DFT results

When the titanium oxide TiO2 in Fd-3m is calculated with PBEsol, the highest zone-centre vibration of the computed cell is 997.3 cm⁻¹.
When ScB5N6 in P-62m is calculated with PBE+D3(BJ) (remark: doubtful), the hole mass (harmonic mean over directions) is 2.547 m_e.
When ordered Mg0.5Zn0.5Cl2 in C2/m ((100)-plane biaxial strain: +1.6%) is calculated with PBE+D3(BJ), the theoretical smallest direct gap is 4.314 eV.
When NaHF2 in R-3m is calculated with PBEsol (remark: without LO-TO splitting), the highest zone-center phonon is 1845 cm⁻¹. In the lab, NaHF2 (R-3m) shows a highest zone-centre phonon of 1500 cm⁻¹ (A2u, HF2 asymmetric stretch, broad band, vibrational and neutron spectroscopy).
When the La-In-Sn-Pb compound La4InSnPb4 in P4/m is calculated with PBE, the formation energy is -0.55 eV per atom.
When the Ti-W compound TiW3 in P2/m (ε_[001] = -1.5%, uniaxial) is calculated with PET-MAD-S 1.6 (machine-learned potential), the volume is 15.9 Å³ per atom.
We ran r2SCAN on cubic RbGeI3 and found that its volume is 40.9 Å³ per atom. When RbGeI3 (Pm-3m) is measured, the volume is 43.07 Å³/atom (diffraction).
When GaAlP2 in P-4m2 (-0.8% uniaxial strain along [100]) is calculated with PBE, the static dielectric constant is 11.6.
When NaCl-type LaSb (+2% (001) biaxial strain, out-of-plane dimension fixed) is calculated with vdW-DF2, the energy relative to the unstrained cell is 10.67 meV/atom and the mean in-plane stress, positive in tension is 2.060 GPa.
We ran PBEsol+D3 on ordered Ga0.75Al0.25N in Pm (at p = 5 GPa) and found that its hole mass (harmonic mean over directions) is 0.510 m_e.
We ran HSE06 on the titanium zirconium chromium nitride TiZrCrN3 in I4mm and found that its magnetic moment is 0.47 μB per atom.
When SrPbSn2Se6 in P4/mmm (on the lattice of BaPbSn2Se6) is calculated with LDA, the density of states within about 0.2 eV of the Fermi level is 0.436 states/eV per atom.
When the calcium zirconium ruthenium oxide Ca2ZrRuO6 in C2/m is calculated with PBE, the magnetic moment is 0.20 μB per atom.
We ran r2SCAN on ZrTi3Si4 in Pm and found that its density of states within about 0.2 eV of the Fermi level is 0.283 states/eV per atom.
We ran HSEsol on the vanadium aluminum oxide VAlO3 in R3c (alternating spin-up and spin-down (0001) planes) and found that its magnetic moment is 0.00 μB per atom.
We ran WC on KInH2O2 in Amm2 and found that its electron effective mass is 0.59 electron masses.
When BiSbSe3 in R3m is calculated with LDA, the elastic constant C44 is 35.82 GPa and the Poisson's ratio (Hill average) is 0.243.
We ran r2SCAN on the lithium yttrium tantalum oxide Li4YTaO6 in C2 (remark: doubtful: it includes the strain energy of another functional's geometry) and found that its formation energy is -2.89 eV per atom.
When ZrTiSiGe in Pm (at 3 GPa) is calculated with r2SCAN+rVV10, the density of states within about 0.2 eV of the Fermi level is 0.239 states/eV per atom.
When ordered AlP0.5As0.5 in R3m is calculated with PBE (remark: doubtful: it includes the strain energy of another functional's geometry), the energy relative to the P-4m2 order is 1.769 meV/atom.
When Pb2ZrTiO6 in P4mm is calculated with PBE+U, the electron effective mass is 0.32 electron masses.
When ordered Ta0.5Nb0.5P in Pm is calculated with PBEsol, the density of states within about 0.4 eV of the Fermi level is 0.459 states/eV per atom.
We ran PBEsol on Ti4VCN4 in Immm and found that its formation energy is -1.64 eV per atom.
When In12P6BiSb4As in Cm is calculated with MACE-MPA-0 (machine-learned potential), the formation energy is -0.12 eV per atom.